Calculated properties

CrFeB8 (P21212)
functional: r2SCAN
average volume per atom: 7 A^3/atom

ZnGa2SiSb4 (I-42m)
functional: r2SCAN+rVV10
average volume per atom: 28 A^3/atom

CaAl3 (P63/mmc)
functional: r2SCAN
average volume per atom: 20 A^3/atom

Sr3Mg6Sn2Si3 (P63/m)
functional: r2SCAN
average volume per atom: 25 A^3/atom

Ti2ON (R-3m)
functional: r2SCAN
average volume per atom: 10 A^3/atom

BC20BrF14 (P-1)
functional: r2SCAN+D4
average volume per atom: 13 A^3/atom
experimental value: volume = 13.07 Å³/atom (173 K, diffraction)

GaGeCN (P3m1)
functional: r2SCAN
average volume per atom: 12 A^3/atom

HgIn2Se3Br2 (C2)
functional: r2SCAN+rVV10
average volume per atom: 31 A^3/atom